Calculated properties

compound, space group, case, method, remark, result, experimental value
InGaPSb, No. 156, "(11-20) facet, t_film = 6.3 Å", PBEsol+D3(BJ), -, ionization potential 5.0 eV, -
SnPb3HgSe5, Cm, -, r²SCAN, "doubtful: the cells may differ in a second way, such as a distortion that only some of them made, so their differences needn't come from the stated change", mean distance to the nearest neighbour 2.896 Å; lattice constant a 14.23 Å; β of the conventional cell 117.4 °; mean distance from Sn to its 6 nearest neighbours 3.024 Å, -
HfRh4Zn2Si, P4/mmm, "Sb substituting for Si, 1 in 4", r²SCAN, -, substitution energy 1.5 eV, -
SrGaAlSe₄, No. 125, "(100) facet, t_film = 7.7 Å", DFT-LDA, -, theoretical smallest direct gap 2.369 eV, -
TiPt₁₂Sn₃, No. 123, "substitutional In on the Sn site (In(Sn)) (site 1 of 2), sublattice concentration 1/6", BEEF-vdW, doubtful: it includes the strain energy of another functional's geometry, substitution energy -0.2 eV, -
Föppl-structure lithium peroxide, -, "substitutional Hf on the Li site (Hf(Li)) (site 2 of 2), sublattice concentration 1/16", HSE, -, theoretical widest gap near the Fermi level 2.766 eV; theoretical gap between filled and empty levels 1.546 eV; net spin moment of the cell 3 μB; largest spin moment on one atom 0.436 μB, "undoped LiO (P63/mmc): optical gap 3.0 eV (powder, 295 K, UV/Vis diffuse reflectance)"
Sc₂AsSb, No. 166, "substitutional Te on the Sb site (Te(Sb)), sublattice concentration 1/7", DFT-LDA, -, density of states within about 0.4 eV of the Fermi level 0.237 states/eV per atom, -
Ti2Fe3Pt4, C2/m, -, r²SCAN, -, lowest optical phonon at the zone centre (negative if imaginary) 77.47 cm⁻¹, -